Simulation summary

We ran r²SCAN+rVV10 on the (100) rock salt SrTe surface [Fm-3m] and found that its surface energy σ is 0.43 J/m2.
When the (114) LaZnPO surface [P4/nmm] is calculated with r2SCAN meta-GGA, the surface energy σ is 0.92 J/m2.
We ran r²SCAN+rVV10 on Rb2Sr2Ca5 [P-3m1] and found that its E_exf per unit area is 22.2 meV Å⁻².
When D019 WIr3 is calculated with r2SCAN meta-GGA, the modulus of rigidity is 211 GPa and the elastic modulus (E) is 534 GPa.
When CuMoO4-III [P-1] is calculated with r²SCAN+U, the modulus of rigidity is 54 GPa and the elastic modulus (E) is 138 GPa.
We ran r2SCAN meta-GGA on Na2W2O7 [Cmc21] and found that its crystallographic density Dx is 6.32 g/cc, its decomposition energy (negative if stable) is 9 meV/atom and its crystal binding energy relative to isolated atoms is 5.78 eV/atom.
We ran r²SCAN+rVV10 on KPt2In2 [I4/mmm] and found that its bulk modulus K is 37 GPa.
When the (001) surface of NiCu16ZnGe6 [Pm] is calculated with r2SCAN meta-GGA (remark: on the NiCuZnGe3 side of (001), next to Ni), the ΔE‡_diss(H2*, r²SCAN) is 0.27 eV and the ETS for H2 dissociation in r2SCAN is -0.05 eV.
We ran r2SCAN meta-GGA on Heusler ScPd2Al [Fm-3m] and found that its volume is 15.9 Å3/atom.
We ran r2SCAN meta-GGA on the (100) surface of Hf2Ni [I4/mcm] (no spin) and found that its surface energy σ is 2.14 J/m2.
When Sc6Hf4C8Bi [P2/m] is calculated with r2SCAN meta-GGA, the formation energy is -0.82 eV/atom.
When ErZnSi [P63/mmc] is calculated with r2SCAN meta-GGA (remark: 4f levels left out), the calculated energy gap is 0.00 eV.
When massicot (PbO) is calculated with HSE06 hybrid DFT, the calculated energy gap is 2.95 eV. In experiments on PbO (Pbcm), the band gap is 2.7 eV (at an unstated temperature).
We ran r²SCAN+rVV10 on Ga8BiAs7 [F-43m] and found that its elongation of the equilibrium crystal habit is 1, its flatness of the Wulff construction is 1, its fractional area of the dominant set of symmetry-equivalent faces on the Wulff polyhedron is 84 %, its Wulff-averaged surface energy is 0.76 J/m2, its 5 nm particle formation energy is -0.204 eV/atom and its Wadell sphericity of the Wulff polyhedron is 0.93.
We ran HSE06 hybrid DFT on Ag2GeBr4 [Cm] and found that its hole Fermi surface complexity factor (HSE06) is 1.1, its smallest principal hole effective mass (HSE06) is 0.22 m₀, its largest eigenvalue of the HSE06 hole effective mass tensor is 0.79 m₀, its HSE06 minimum direct VB1–VB2 splitting near the VBM is 0.46 eV, its assured hole complexity factor calculated with the HSE06 hybrid functional is 1.1 and its assured hole density-of-states effective mass (HSE06) is 0.33 m₀.
We ran r2SCAN meta-GGA on TaNb5HgBi [Cmcm] and found that its volume is 20.6 Å3/atom.
When Ca4Lu2O7 [Cmcm] is calculated with HSE06 hybrid DFT, the calculated energy gap is 5.15 eV.
When Na8Hf(SO4)6 [P-3] is calculated with r²SCAN+rVV10, the magnetization M is 0.00 μB per atom.
We ran r2SCAN meta-GGA on NaZr2TaN4 [R-3m] and found that its Wulff-averaged surface energy is 1.15 J/m2, its fractional area of the dominant set of symmetry-equivalent faces on the Wulff polyhedron is 78 %, its flatness of the Wulff construction is 1.35, its elongation of the equilibrium crystal habit is 1, its Wadell sphericity of the Wulff polyhedron is 0.83 and its 5 nm particle formation energy is -1.316 eV/atom.
We ran r2SCAN meta-GGA on TiNbO3 [R-3] (remark: the magnetic order is undecided) and found that its magnetization M is 0.00 μB per atom.
We ran optB86b-vdW on TiS2 [P63/mmc] and found that its crystallographic density Dx is 3.35 g/cc, its decomposition energy (negative if stable) is 144 meV/atom and its DOS(EF) is 0.35 per eV per atom. In experiments on TiS2 (hexagonal, P-3m1), the density is 3.22 g/cm³.
When the (01-12) NaCaBiWO6 surface [R3] is calculated with r2SCAN meta-GGA, the surface energy σ is 0.61 J/m2.
When the (10-14) CuCoAl2O6 surface [R3] is calculated with r²SCAN+U, the surface energy σ is 1.59 J/m2.
We ran r2SCAN meta-GGA on K3GaV2O8 [C2] and found that its crystallographic density Dx is 3.11 g/cc, its decomposition energy (negative if stable) is 31 meV/atom and its crystal binding energy relative to isolated atoms is 5.08 eV/atom.
We ran r2SCAN meta-GGA on Hf12Ta5WSi12 [P4/m] (spin-unpolarized) and found that its volume is 17.0 Å3/atom.
When VSiAs [Pnma] is calculated with DFT (PBEsol), the crystallographic density Dx is 6.10 g/cc, the decomposition energy (negative if stable) is 43 meV/atom and the DOS(EF) is 0.18 per eV per atom.
We ran r2SCAN meta-GGA on Ta3Au [P4/nmm] and found that its calculated energy gap is 0.00 eV. In experiments on Ta3Au (A15, Pm-3n), the band gap is 0 eV (a metal, no gap).
When the (10-14) CrTiN2 surface [R-3m] is calculated with r2SCAN meta-GGA, the work function Φ is 3.22 eV.
When In14AlSb3As12 [P1] is calculated with HSE06 hybrid DFT, the volume is 29.2 Å3/atom.
When CsTi24O6N21 [P-31m] is calculated with r2SCAN meta-GGA, the Wulff-averaged surface energy is 0.68 J/m2, the fractional area of the dominant set of symmetry-equivalent faces on the Wulff polyhedron is 72 %, the flatness of the Wulff construction is 4.9, the elongation of the equilibrium crystal habit is 1, the Wadell sphericity of the Wulff polyhedron is 0.60 and the 5 nm particle formation energy is -2.071 eV/atom.
When Pb5O8 [R-3m] is calculated with HSE06 hybrid DFT, the formation energy is -0.81 eV/atom.
We ran the study of a defect in HSE06 (with r²SCAN's lattice and size correction) on Sn substituting for Al (SnAl) in chalcopyrite AgAlS2 and found that its ionisation energy of the Sn donor (E_CBM − ED) from HSE06 is 1.05 eV, its defect acceptor ionization energy EA − EV calculated with HSE06 is 2.33 eV and its HSE06 ionization energy of the deepest defect level, measured from the nearer band edge is 1.05 eV.